MoTaS2Se2 (P-6m2), neutral Se-on-S antisite defect, 24-atom supercell / PBE+D3(BJ) / mean radial displacement of the defect's first coordination shell (positive outward) 0.029 angstrom / maximum host-atom displacement 0.029 angstrom
nickel cobalt sulfide (I4_1/amd), neutral S-on-Co antisite defect, 28-atom supercell / DFT (PBEsol) / mean radial displacement of the defect's first coordination shell (positive outward) 0.080 angstrom / maximum host-atom displacement 0.085 angstrom
Ag2ReCl6 (R-3), 2D slab, layer count 2 / DFT-LDA / ionization energy 6.27 eV
(100)-oriented β-tin-type indium(III) antimonide surface, t_film = 14.5 Å / DFT (PBEsol) / mean nearest-neighbour distance 2.982 angstrom / distance between the top and bottom atomic planes of the slab 12.04 angstrom / minimum interatomic distance 2.947 angstrom
ZB indium(III) arsenide / revPBE / V/N 30.3 Å³/atom; vs experimental value: volume = 27.79 Å³/atom (diffraction)
(100)-oriented ordered Zr0.5Ti0.5O2 surface (Pmn2_1), t_film = 5.9 Å / MACE-MPA-0 (machine-learned potential) / specific surface energy 0.37 J/m^2
ordered Cd0.5Zn0.5O (P3m1), substitutional La impurity at the Cd site, 1 out of 9 / DFT (PBE) / a 3.468 angstrom / cell length c 5.727 angstrom / mean dopant–neighbour distance over the 4 closest atoms 2.272 angstrom / lattice volume change on a per-atom basis 1.952 %
(0001)-oriented Ga2InAu2 surface (P6_3/mmc), t_film = 6.6 Å / PET-OMAD-S (machine-learned potential) / specific surface energy 0.71 J/m^2